Calculated properties

r²SCAN predicts that Eu(NH2)2 (I41/amd, no. 141) has a maximum magnetic moment on an individual atom of 6.72 μB, a μ_0M_s of 1.02 T, a spin polarization ratio at the Fermi energy (absolute value) of 91 % and an energy of the lowest non-ferromagnetic order relative to the ferromagnetic state of 6 meV per magnetic atom.
r2SCAN+rVV10 predicts that Bi4Fe6O15 (R3m, no. 160) has a maximum magnetic moment on an individual atom of 3.48 μB, a μ_0M_s of 0.00 T and an energy of the lowest non-ferromagnetic order relative to the ferromagnetic state of -439.7 meV per magnetic atom.
r²SCAN predicts that NaCrO2 (I-4, no. 82) has a maximum magnetic moment on an individual atom of 2.86 μB, a μ_0M_s of 0.70 T and an energy of the lowest non-ferromagnetic order relative to the ferromagnetic state of 11 meV per magnetic atom.
r2SCAN+U predicts that FeF2 (I-42d, no. 122) has a maximum magnetic moment on an individual atom of 3.36 μB, a μ_0M_s of 0.00 T and an energy of the lowest non-ferromagnetic order relative to the ferromagnetic state of -26 meV per magnetic atom. Experimentally, FeF2 (P42/mnm) has an ordered moment of 4.05 μB (for Fe, at a low temperature). Experimentally, FeF2 (amorphous) has a saturation moment per atom of 1.3 μB (film, approximate; saturated at high field, below 21 K, magnetization).